First-principles data

The (010) surface of SnSi2Ge3 (Imm2) (12.3 Å film, hydrogen-capped) was studied in HSE06@PBE, where its valence band maximum below the vacuum level equals 4.51 eV. Within WC, rock-salt CsCl is found to have an atomic volume of 41.3 Å³/atom. Experimentally, it has a volume of 43.24 Å³/atom (diffraction).